Computed values

crystal & space group & case & experiment & theory & remark & result \\
\hline
trigonal rubidium hafnium phosphide (RbHf$_{2}$P$_{3}$) & No. 164 & - & - & r²SCAN & - & formation energy per atom -1.10 eV/atom \\
orthorhombic NaSiNS & No. 29 & - & - & r²SCAN & - & compression modulus 75 GPa \\
hexagonal lithium magnesium scandium telluride (LiMgScTe$_{3}$) & No. 182 & - & - & r²SCAN+rVV10 & - & shear modulus of elasticity 31 GPa; Young modulus 78 GPa \\
trigonal molybdenum palladium gold nitride (Mo$_{4}$PdAuN$_{2}$) & No. 164 & - & - & r²SCAN & - & shear modulus of elasticity 75 GPa; Young modulus 205 GPa \\
orthorhombic titanium cobalt silicide (TiCoSi) & No. 62 & - & - & GGA-PBEsol & - & shear modulus of elasticity 109 GPa; Young modulus 277 GPa \\
monoclinic V-Ni-Zn-Ga compound V$_{6}$Ni$_{20}$ZnGa & No. 11 & (001) facet & - & RPBE & on (001), C next to Ni, O to Ni and Zn & RPBE dissociative adsorption energy of CO$_{2}$ (adjacent fragments) -0.17 eV \\
triclinic Ti$_{2}$ON$_{2}$ & No. 1 & neutral N vacancy & - & r²SCAN & - & ΔM$_{tot}$ per vacancy 0.00 Bohr magnetons \\
rhombohedral copper tantalum oxide (CuTaO$_{3}$) & No. 167 & (10$\bar{1}$0) facet & - & r²SCAN+rVV10 & - & ionization energy 4.88 eV \\
rhombohedral lanthanum oxide (La$_{2}$O$_{3}$) & No. 166 & - & La2O3 (A-type, P-3m1): formation enthalpy = -1794 kJ/mol, or -3.719 eV/atom & r²SCAN & - & formation energy per atom -3.65 eV/atom \\
monoclinic cesium gold iodide (Cs$_{5}$AuI$_{4}$) & No. 12 & - & - & HSE & - & computed minimum direct band gap 3.96 eV \\
tetragonal lanthanum thorium titanium nitride (La$_{3}$Th$_{2}$Ti$_{2}$N$_{8}$) & No. 139 & - & - & r²SCAN & - & computed bandgap energy 0.00 eV \\
Sr15Ti16TeO48 & Fmm2 & - & - & HSE & - & mass density 5.17 g/cm^3; energy above the lowest-energy combination of other phases 37 meV atom⁻¹ \\
rhombohedral NH$_{4}$Be$_{2}$(BO$_{3}$)F$_{2}$ & No. 146 & - & NH4Be2(BO3)F2 (R32): optical gap = 8.12 eV (UV absorption edge) & HSE & - & computed bandgap energy 8.07 eV \\
monoclinic aluminum vanadium oxide (AlVO$_{4}$) & No. 12 & (100) facet & - & r²SCAN+rVV10 & - & semilocal IP 9.73 eV; χ (semilocal DFT) 7.04 eV \\
o-MgB$_{12}$C$_{2}$ & - & - & - & r²SCAN & - & total magnetic moment per atom 0.00 Bohr magnetons per atom \\
orthorhombic Ba$_{2}$BiAlSeS$_{4}$ & No. 62 & (210) facet & - & r²SCAN+rVV10 & - & surface energy σ 0.48 J/m² \\